{"formula": "MnNiCo2Pd12", "sg": "I4/mmm", "xc": "LDA (VWN)", "net magnetization [μ_B/atom]": 0.73}
{"formula": "MnFeCo6Si8", "sg": "R3", "xc": "DFT-PBEsol", "net magnetization [μ_B/atom]": 0.12}
{"formula": "BiVN2F2", "sg": "Cmmm", "xc": "DFT-PBE", "net magnetization [μ_B/atom]": 0.18}
{"formula": "Nb3VO8", "sg": "Immm", "xc": "LAK", "net magnetization [μ_B/atom]": 0.33}
{"formula": "EuS", "sg": "Fm-3m", "xc": "DFT-PBE", "net magnetization [μ_B/atom]": 3.46, "experiment": "saturation moment per atom 3.45 μB"}
{"formula": "Cu2MnSnS4 (copper manganese tin sulfide)", "sg": "Fmm2", "xc": "DFT-PBEsol", "net magnetization [μ_B/atom]": 0.60, "experiment": "Cu2MnSnS4 (I-42m): saturation moment per atom 0.5875 μB (in a saturating field, 1.4 K, vibrating-sample magnetometry)"}
{"formula": "FeCo2Ni5", "sg": "Pm", "xc": "DFT-PBEsol", "net magnetization [μ_B/atom]": 1.11}
{"formula": "NiPO3", "sg": "C2/m", "xc": "PBE+U", "remark": "not the ground state", "net magnetization [μ_B/atom]": 0.40}
{"formula": "LaMn2Ir2As12", "sg": "C2/m", "xc": "DFT-PBEsol", "net magnetization [μ_B/atom]": 0.06}
{"formula": "Fe (elemental iron)", "case": "(001)-oriented film, about 8 Å thick, with Ni for the outermost Fe", "xc": "DFT-PBEsol", "remark": "doubtful: the cells may be in different spin or electronic states, so their differences needn't come from the stated change", "net magnetization [μ_B/atom]": 1.73}
{"formula": "BaMn2As2 (barium manganese arsenide)", "sg": "I4/mmm", "case": "(101) surface, 11.2 Å film", "xc": "AM05", "remark": "not the ground state", "net magnetization [μ_B/atom]": 0.98}
{"formula": "FeMoSi2", "sg": "P21", "case": "(100) surface, 13.9 Å film", "xc": "DFT-PBE", "net magnetization [μ_B/atom]": 0.26}
{"formula": "Sb2ScFeO6", "sg": "R3m", "xc": "hybrid DFT (HSE06)", "remark": "not the ground state", "net magnetization [μ_B/atom]": 0.50}
{"formula": "LiMnPO4 (LMP)", "sg": "I-4", "xc": "DFT-PBEsol", "net magnetization [μ_B/atom]": 0.71}
{"formula": "FeCo2Ni4", "sg": "R-3m", "xc": "DFT-PBEsol", "net magnetization [μ_B/atom]": 1.18}
{"formula": "CsNdTe2(11-20) surface", "sg": "R-3m", "case": "4.6 Å film", "xc": "DFT-PBEsol", "remark": "not the ground state", "net magnetization [μ_B/atom]": 0.75}
{"formula": "CoNiAl2", "sg": "P4/mmm", "xc": "DFT (LDA)", "net magnetization [μ_B/atom]": 0.00}
{"formula": "vanadium(IV) oxide(R)", "xc": "DFT (LDA)", "net magnetization [μ_B/atom]": 0.33}
{"formula": "Fe3Co2Ir2In", "sg": "Pmmm", "xc": "DFT-PBE", "net magnetization [μ_B/atom]": 1.62}
{"formula": "L10 PdNi(110) surface", "case": "11.3 Å film", "xc": "RPBE", "net magnetization [μ_B/atom]": 0.57}
{"formula": "NiCu", "sg": "C2/m", "case": "(110) surface, 9.5 Å film", "xc": "DFT (r2SCAN)", "net magnetization [μ_B/atom]": 0.26}
{"formula": "AlB2-type CrB2", "sg": "P6/mmm", "case": "(11-20) surface, 4.4 Å film", "xc": "DFT (LDA)", "net magnetization [μ_B/atom]": 0.09}
{"formula": "WC-type vanadium monocarbide(11-20) surface", "case": "5.6 Å film", "xc": "DFT-PBEsol", "net magnetization [μ_B/atom]": 0.02}
{"formula": "MgCoO2(100) surface", "sg": "Pmn21", "case": "4.9 Å film", "xc": "DFT-PBE", "remark": "not the ground state", "net magnetization [μ_B/atom]": 0.75}